First-principles data

[DFT (r2SCAN)] Nb2Ga3 (P-1, #2): V/N = 16.4 A^3/atom
[DFT-LDA] MoIr (R-3m): V/N = 14.3 A^3/atom; vs experiment: MoIr (Pmma): volume 14.64 Å³/atom (diffraction)
[OFR2] InGeP (P63mc, #186): V/N = 21.4 A^3/atom
[DFT (r2SCAN)] Cu2GeSe3 (Cmc21, #36), -1% isotropic strain within the (010) plane: V/N = 21.3 A^3/atom; vs experiment: unstrained Cu2GeSe3 (Cc): volume 21.48 Å³/atom (293 K, diffraction)
[LAK] Li2SnGeS4 (Cm): V/N = 22.5 A^3/atom
[DFT (PBEsol)] Mn5CoIn6 (Immm): V/N = 18.5 A^3/atom
[DFT (r2SCAN)] YCoIr4 (Cmmm, #65), under 5 GPa: V/N = 16.0 A^3/atom
[PET-MAD-S 1.6 (machine-learned potential)] rock salt ZnO, -1% uniaxial deformation along [111]: V/N = 9.6 A^3/atom; vs experiment: unstrained ZnO (P63mc): volume 11.90 Å³/atom (293 K, diffraction)
[EAM (force field)] WPtNi2Al4 (R3m, #160), +0.75% uniaxial deformation along [11-20]: V/N = 15.0 A^3/atom
[rVV10] FeSi2C6P6 (P-31m): V/N = 18.6 A^3/atom
[r²SCAN+D3(BJ)-ATM] Cu3N (Pm-3m): V/N = 13.4 A^3/atom; vs experiment: volume 13.87 Å³/atom (diffraction)
[rVV10] Sn6H18F2N2Pd (C2/m), at 3 GPa: V/N = 12.2 A^3/atom